Calculated properties

Al5P3Sb2 in Imm2, neutral Al-on-P antisite (site 2 of 2), 50-atom cell, from the pure elements
functional: r²SCAN+D4
remark: doubtful: it includes the strain energy of another functional's geometry
ΔEf: 4.03 eV

triclinic Au3ScO6 in P-1, Zn_{Au} center (site 1 of 3), sublattice concentration 1/9
functional: HSE06
theoretical max. energy gap near EF: 2.272 eV
theoretical gap between the highest occupied and lowest unoccupied levels: 0.000 eV

hexagonal Ga3PdRh2Sc3 (10-10) surface in P-62m, 18.6 Å slab
functional: r2SCAN
surface energy γ: 1.80 J/m^2

CoNi5 in Cmmm
functional: SevenNet-0 (machine-learned potential)
lowest zone-center optical phonon frequency (negative if imaginary): 178.8 cm⁻¹

tetragonal AlMoW2 in P4_2/mmc, Zn_{Al} center, sublattice concentration 1/8
functional: PBEsol
DOS within ~0.4 eV of EF: 0.387 states/eV per atom

monoclinic Zr5C4N in C2/m, Va_{C}⁰ center (site 2 of 2), 30-atom simulation cell
functional: HISS
DOS within ~0.4 eV of EF: 0.171 states/eV per atom

monoclinic TaZr4S10 in C2/m
functional: LDA
remark: doubtful: it includes the strain energy of another functional's geometry
ΔEf: -1.67 eV per atom

monoclinic Ni4PdFe (110) surface in C2/m, 9.6 Å slab
functional: HSE06
remark: doubtful: the cells may be in different spin or electronic states, so their differences needn't come from the stated change
electron work function: 4.27 eV

rhombohedral LaBaTe2 in R3m, La_{Ba}⁰ center, 28-atom supercell, elemental reference states
functional: PET-OMat-S (machine-learned potential)
ΔEf: 0.61 eV

Hf3Ti2C2N3 in R-3m, neutral Ti-on-Hf antisite (next to 6 N), 40-atom cell
functional: r²SCAN+SOC
DOS within ~0.4 eV of EF: 0.302 states/eV per atom

monoclinic ordered Ga0.25Al0.75N in Cc, Zn_{Ga} center, sublattice concentration 1/4
functional: r2SCAN
theoretical max. energy gap near EF: 3.328 eV
theoretical gap between the highest occupied and lowest unoccupied levels: 0.000 eV
measured: Ga0.25Al0.75N (alloy, P63mc): band gap 5.2 eV (film, doped, 295 K, photoluminescence)

Co3Al3Si in R-3m, As substituting for Si, 1 in 4
functional: HSE06
remark: doubtful: it includes the strain energy of another functional's geometry
substitutional energy: 0.71 eV

Sr2IrPt3Al4 in P-4m2, neutral Pt vacancy (4-fold site), 30-atom cell, from the pure elements
functional: r²SCAN+SOC
remark: doubtful: it includes the strain energy of another functional's geometry
ΔEf: 2.50 eV

cubic Mo5Ta7W4 in P-43m
functional: MS2
ΔEf: -0.14 eV per atom

orthorhombic GaY3Se2 (010) surface in Immm, 8.6 Å slab
functional: r2SCAN
DOS within ~0.2 eV of EF: 0.342 states/eV per atom

orthorhombic ZnNiMg4 in Fmmm, Au_{Zn} center, sublattice concentration 1/4
functional: optB88-vdW
remark: doubtful: it includes the strain energy of another functional's geometry
substitutional energy: -1.23 eV